Calculated properties

crystal & symmetry & system & functional & remark & result & experiment \\
\hline
L12 LaPb$_{3}$ & - & - & MACE-MPA-0 (machine-learned potential) & - & ΔH$_{f}$ -0.45 eV/atom & formation enthalpy -206 kJ/mol (AuCu3 type, 298 K, calorimetry) \\
gold & Fm$\bar{3}$m & (110)-oriented surface, 4.3 Å film & PBE & - & electronic DOS in a window of about ±0.2 eV centered on the Fermi energy 0.387 states/eV per atom & - \\
GeSb$_{2}$Se$_{2}$Te$_{2}$ & R3m & - & rev-vdW-DF2 & - & cell volume per atom 28.5 Å^3/atom & - \\
CaMgH$_{4}$ & P2$_{1}$/m & (100)-oriented surface, 5.8 Å film & PBE & - & ionisation energy 5.70 eV & - \\
SnGe3Te4 & Cm & neutral Sn vacancy, 32-atom cell, from the pure elements & PBEsol & - & formation enthalpy 0.76 eV & - \\
HfZrSe$_{2}$Te$_{2}$ & Pm & two-dimensional (2D) nanosheet, 2 layers & PBE+D3(BJ) & doubtful: differences from other cells or methods may come from unequal k-meshes, smearings or other settings & electronic DOS in a window of about ±0.2 eV centered on the Fermi energy 0.200 states/eV per atom & - \\
zinc-blende cadmium oxide & - & - & r2SCAN & - & lattice constant a 5.094 angstrom; ρ$_{calc}$ 6.453 g/cm3; nearest-neighbor distance averaged over all atoms 2.206 angstrom; shortest interatomic contact 2.206 angstrom & CdO (Fm-3m): density 8.15 g/cm³ (293 K, crystalline) \\
InGaAlAs3 & P3m1 & (11-20) surface, 6.2 Å film & PBEsol+D3 & doubtful: it includes the strain energy of another functional's geometry & γ$_{surf}$ 0.84 J m⁻² & - \\
fluorite-type PtAl2 & Fm-3m & - & PBE & doubtful: it includes the strain energy of another functional's geometry & ΔH$_{f}$ -0.89 eV/atom & formation enthalpy -252 kJ/mol (quoted from the de Boer and Pretorius compilations) \\
HfZrSn3S5Se5 & P3m1 & - & PBE+D3(BJ) & - & ΔH$_{f}$ -0.89 eV/atom & - \\
YPtGa$_{3}$ & I$\bar{4}$m2 & - & PBEsol & - & electronic DOS in a window of about ±0.4 eV centered on the Fermi energy 0.387 states/eV per atom & - \\
wurtzite boron nitride & - & (10$\bar{1}$0)-oriented surface, 8.8 Å film & PBE & - & calculated E$_{g}$ 3.77 eV & bulk BN (hexagonal, P63/mmc): band gap 6.4 eV (approximate) \\
In2Ga2Te3Se & - & sheet & LDA & - & calculated E$_{g}$ 1.50 eV & - \\
CdHgSTe & R3m & P substituting for S, 1 in 7 & PBEsol & - & calculated E$_{LUMO}$ − E$_{HOMO}$ 0.000 eV & - \\
Hf$_{3}$Ti$_{3}$N$_{4}$ & R32 & Ti$_\text{i}$ (q = 0) center, 40-atom cell & PBEsol & - & electronic DOS in a window of about ±0.4 eV centered on the Fermi energy 0.443 states/eV per atom & - \\
tetragonal iron telluride & - & two-dimensional (2D) nanosheet, 1 layer & rev-vdW-DF2 & - & nearest-neighbor distance averaged over all atoms 2.550 angstrom; vertical height h between the lowest and highest atoms 3.671 angstrom; lattice constant a 3.585 angstrom & - \\
cuprite cuprous oxide & - & (111)-oriented surface, 7.5 Å film & PBE & - & nearest-neighbor distance averaged over all atoms 1.858 angstrom; film thickness t from the outermost nuclear positions 6.275 angstrom; shortest interatomic contact 1.838 angstrom & - \\
bismuth telluride & R$\bar{3}$m & V$_\text{Bi}$ (q = 0) center, 35-atom cell, Te-rich & LDA & doubtful: it includes the strain energy of another functional's geometry & formation enthalpy 1.97 eV & - \\
crocoite (lead chromate) & - & - & PBEsol & - & cell volume per atom 14.4 Å^3/atom & volume 14.67 Å³/atom (diffraction) \\
Pt$_{2}$GeSi & P2$_{1}$/m & (010)-oriented surface, 7.3 Å film & PBE & - & electronic DOS in a window of about ±0.2 eV centered on the Fermi energy 0.386 states/eV per atom & - \\
BiSbSe3 & - & Zr substituting for Bi in a sheet, 1 in 7 & PBEsol & doubtful & net magnetic moment of the simulation cell (spin only) 0.465 μB; maximum local spin moment 0.072 μB & - \\
Cd$_{5}$ZnSe$_{3}$Te$_{3}$ & Cm & Se$_\text{Te}$ (q = 0) center (next to 3 Cd and 1 Zn), 36-atom cell, from the pure elements & LDA & - & formation enthalpy -0.39 eV & - \\
CdZn$_{3}$S$_{4}$ & - & slab model of the (11$\bar{2}$0) surface, about 8 Å thick (on the ordered crystal's own axes) & r2SCAN & - & E$_{vac}$ − E$_{CBM}$ 3.67 eV & - \\
GaAl$_{3}$O$_{6}$ & R$\bar{3}$ & (11$\bar{2}$0)-oriented surface, 4.9 Å film & HSE06 & - & ionisation energy 8.53 eV & - \\